First-principles data

Calculations on BaCu2O4 in P2/m with DFT (r2SCAN) yield a formation energy from the elements of -1.41 eV per atom.
Calculations on SrRhGa4 in Pmma with DFT (r2SCAN) yield a formation energy from the elements of -0.56 eV per atom.
Calculations on Nb2GaSi3 in C2 with DFT (r2SCAN) yield a ρ of 6.27 g/cm3, an energy above the lowest-energy combination of other phases of 41 meV atom⁻¹, a cohesive energy (E_coh) of 5.41 eV per atom and a density of states at the Fermi level of 0.24 per eV per atom.
Measurements on AlTaO4 (alumotantite, Pbcn) find a density of 7.47 g/cm³. With hybrid DFT (HSE06), we obtain for AlTaO4 in P2/c a calculated E_g^dir of 5.61 eV, a calculated band-gap energy (incl. SOC) of 5.35 eV, a ρ of 7.52 g/cm3 and an energy above the lowest-energy combination of other phases of 21 meV atom⁻¹.
In the lab, Cd2Nb2O7 (Fd-3m) shows a volume of 12.67 Å³/atom (diffraction). With DFT (r2SCAN), we obtain for pyrochlore Cd2Nb2O7 a cell volume per atom of 12.8 Å³/atom.
With r2SCAN+U+rVV10, we obtain for Pb2NiF6 in P42/ncm a formation energy from the elements of -2.50 eV per atom.
In experiments on MgTe (F-43m), the band gap is 3.6 eV. With evGW0 from r2SCAN, we obtain for NiAs-type MgTe in P63/mmc an evGW0 direct band gap of 3.49 eV.
Calculations on Ga24NbB7N32 in P1 with hybrid DFT (HSE06) yield a calculated electronic band gap of 1.33 eV.
With DFT (r2SCAN), we obtain for Be5TiN4 in Pbcm a formation energy from the elements of -1.21 eV per atom.
Experiment gives Al2S3 (α, P61) a band gap of 4.1 eV (300 K). Calculations on Al2S3 in P31c with vdW-DF3-opt2 yield a calculated E_g^dir of 2.38 eV.
With r2SCAN+rVV10, we obtain for the CsMgBi(010) surface in Pnma a specific surface energy of 0.37 J/m^2.
With hybrid DFT (HSE06), we obtain for Cs2MgBr4 in I4/mmm a calculated electronic band gap of 5.00 eV.
Calculations on the (111) surface of TaCo6Be in Fm-3m with RPBE yield an adsorption energy of atomic hydrogen at the GGA-RPBE level of -0.68 eV, an adsorption energy of atomic nitrogen at the GGA-RPBE level of -0.95 eV and a RPBE adsorption energy difference E_ads(H) − E_ads(N) of 0.27 eV.
With hybrid DFT (HSE06), we obtain for Zn2PCl in I-42d a calculated electronic band gap of 2.85 eV.
Calculations on the (0001) surface of Ti3Ga2B4 in P-3m1 with DFT (r2SCAN) yield a specific surface energy of 0.66 J/m^2.
With r2SCAN+rVV10, we obtain for K2In(HF2)Se2 in C2221 a cell volume per atom of 20.8 Å³/atom.
Calculations on HfFe8Si4 in Immm with DFT (r2SCAN) yield a shear modulus of 90 GPa and an elastic modulus (E) of 230 GPa.
With DFT (r2SCAN), we obtain for the LaSc7Au8Ge8(10-11) surface in P3m1 a specific surface energy of 1.14 J/m^2.
Calculations on LiNbO3-type MgTiO3 (ion: O, by: vacancy, directions: 1) with r2SCAN+U (on a learned potential's structures, which DFT didn't relax again where its forces were small, with any size correction from that potential's own relaxations) yield an O vacancy migration barrier along the lowest-energy path of 0.94 eV.
Calculations on Sr2BeWO6 in Fm-3m with DFT (r2SCAN) yield a cell volume per atom of 11.2 Å³/atom.
With DFT (r2SCAN), we obtain for CaYSiBO6 in Cm a compression modulus of 122 GPa.
With DFT (r2SCAN), we obtain for the TiPd8(211) surface in I4/mmm a work function Φ of 4.65 eV.
Calculations on NiCu2In5Sn in P4/mbm with DFT (r2SCAN) (remark: −1.88 eV and −1.63 eV on other faces) yield a r²SCAN adsorption energy of HCOO of -1.55 eV.
Calculations on the (210) surface of Y5Ir4Ge10 in P4/mbm with DFT (r2SCAN) yield a specific surface energy of 1.42 J/m^2.